First-principles data

Calculations on V_Pd (q = 0) (site 4 of 5) in ZrPd14Sn [P4/mmm] (32 atoms per supercell) with HSEsol yield an electronic DOS in a window of about ±0.4 eV centered on the Fermi energy of 0.586 states/eV per atom.
Calculations on TiCo [Pnma] with r2SCAN+rVV10 yield a formation energy of -0.25 eV/atom. Experimentally, TiCo (Pm-3m) has a formation enthalpy of -82.6 kJ/mol, or -0.428 eV/atom (298 K, direct synthesis calorimetry).
Calculations on the (110) surface of CuAu5Sn4 [I4] (5.9 Å film) with HSE06 yield a work function of 4.33 eV.
With r²SCAN, we obtain for SrNi2Si2 [I4/mmm] a formation energy of -0.56 eV/atom.
With r2SCAN+SOC, we obtain for the (10-10) surface plane of ZrRh3Zn2 [P-3m1] (11.3 Å thin film) a work function of 3.95 eV.
With r²SCAN, we obtain for HfPdZn2 [F-43m] a formation energy of -0.44 eV/atom.
With PBEsol, we obtain for Fe substituting for W in WAl5 [P6322] (1 in 6) an electronic DOS in a window of about ±0.4 eV centered on the Fermi energy of 0.246 states/eV per atom.
Calculations on the (110) surface of Mg2Pd2In3 [C2/m] (7.8 Å film) with r²SCAN yield an electronic DOS in a window of about ±0.2 eV centered on the Fermi energy of 0.392 states/eV per atom.